Calculated properties

crystal, space group, method, remark, volume [Å³ per atom], expt.
InAl2Ga2BP6, Cm, r²SCAN, -, 19.7, -
CsRbInBr5, Pmmm, r²SCAN, -, 40.4, -
CaTi2In4, I4/mmm, r2SCAN+SOC, -, 22.1, -
Au3SnSb2, Fmmm, GGA-PBEsol, -, 22.6, -
YSc2In2N5, I4/mmm, GGA-PBEsol, -, 12.5, -
Ca4Mg, I4/m, GGA-PBEsol, -, 36.8, -
cobaltite (cobalt arsenide sulfide), -, HSE, -, 14.2, volume 14.51 Å³/atom (diffraction)
GaPbIO6, P312, GGA-PBEsol, -, 13.9, -
MgHg2Se2S, P1, HSE, -, 27.2, -
Sr2Ag6In, P-3m1, OFR2, -, 22.5, -
B19′ TiPd, -, GGA-PBEsol, -, 15.1, TiPd (Pm-3m): volume 16.08 Å³/atom (diffraction)
CsRbPtBi2, Cmcm, HSE, -, 40.2, -
SrPb4S5, Immm, HSE, -, 26.8, -
CuAgAl2Te4, I-4, PET-OMat-S (machine-learned potential), -, 29.7, -
Sb3AsAg4Se8, R-3m, r2SCAN+D3(BJ), -, 22.8, -
trinickel aluminide, Pmmn, EAM (force field), -, 12.1, -
ScAuSnS2Se, Cmcm, r²SCAN, -, 23.3, -
Ca3IrO6, R-3, GGA-PBEsol, -, 13.6, -
marcasite-type NiSe2, Pnnm, PET-OMat-S (machine-learned potential), -, 18.1, NiSe2 (Pa-3): volume 17.67 Å³/atom (diffraction)
Na3LiC2O6, P-6m2, HSE, -, 12.2, -
PuBi, Fm-3m, PET-OMat-S (machine-learned potential), not the ground state, 33.2, -
BaMg2Bi2, Fmmm, GGA-PBEsol, -, 31.4, BaMg2Bi2 (P-3m1): volume 33.63 Å³/atom (diffraction)
ZnMoN2, P63/mmc, r2SCAN+rVV10, -, 9.7, -
CoIn4, Pm-3m, mBEEF, -, 24.1, -